Computed values

According to GGA-PBEsol, B1 RbCl (remark: without LO-TO splitting) has an ω_max(Γ) of 114 cm-1. In experiments on RbCl (Fm-3m), the highest zone-centre phonon is 118 cm⁻¹ (film, far-infrared transmission).
At the HSE06@PBE level, vacancy-ordered double perovskite Rb2PdBr6 shows a calculated Eg^dir of 1.424 eV.